Computed values

| Formula | Space group | Theory | Bulk elastic modulus [GPa] | observed |
|---|---|---|---|---|
| TlZnDy | P63/mmc | r²SCAN | 72 | - |
| LiK2BP2O8 | P21/c | r²SCAN | 55 | - |
| LiI | Fm-3m | r2SCAN+rVV10 | 23 | bulk modulus = 17.2 GPa (rock-salt) |
| NiFe2Hf3 | P4/mmm | r²SCAN | 154 | - |
| NiTbB4 | I4/mmm | r²SCAN | 198 | - |
| ZrHfB4 | Pmmm | r²SCAN | 250 | - |
| Pd4NbTi | Pmmm | r²SCAN | 192 | - |
| Au5Ag4Cu | P4/mmm | r²SCAN | 132 | - |
| ZrNbFe4 | F-43m | r²SCAN | 151 | - |
| CdMgS2 | P1 | r²SCAN | 58 | - |
| Ca3Al2Ge4 | C2/m | r²SCAN | 57 | - |
| scheelite-type ReAgO4 | - | r²SCAN | 48 | bulk modulus = 31 GPa |
| Rb2TeI6 | Fm-3m | r2SCAN+rVV10 | 15 | - |
| InIr2Y5 | I4/mcm | r²SCAN | 66 | - |
| Nb2C | Pnma | r²SCAN | 238 | - |
| RhLa | P63/mmc | r²SCAN | 85 | - |
| Ni4Zr3Si4 | Immm | r²SCAN | 181 | - |
| Pd2MgLaSi2 | P-3m1 | r²SCAN | 108 | - |
| farringtonite-type Co3P2O8 | - | r2SCAN+U | 87 | bulk modulus = 75 GPa (farringtonite-type monoclinic, 300 K, high-pressure powder XRD) |
| AlCo6Ti5 | Immm | r²SCAN | 166 | - |
| BiOF | Pnma | r²SCAN | 53 | - |
| HfZrSi2O8 | I-4m2 | r²SCAN | 232 | - |
| Cu2Pt5W | I4/mmm | r²SCAN | 244 | - |
| TiAsTe4 | C2/m | r2SCAN+rVV10 | 36 | - |
| Ga2In2Ag5 | C2/m | r²SCAN | 73 | - |
| InAuTi | F-43m | r²SCAN | 118 | - |
| Sm2BaS4 | Pnma | r2SCAN+rVV10 | 55 | - |
| Ru4Cu3CaO12 | Im-3 | r²SCAN | 238 | - |
| huntite-type YAl3B4O12 | - | r²SCAN | 205 | - |
| Nb2Hf2C3 | C2/m | r²SCAN | 217 | - |
| AlNi5Sb | P4/mmm | r²SCAN | 169 | - |
| GaCuPd2Sc4 | R-3m | r²SCAN | 105 | - |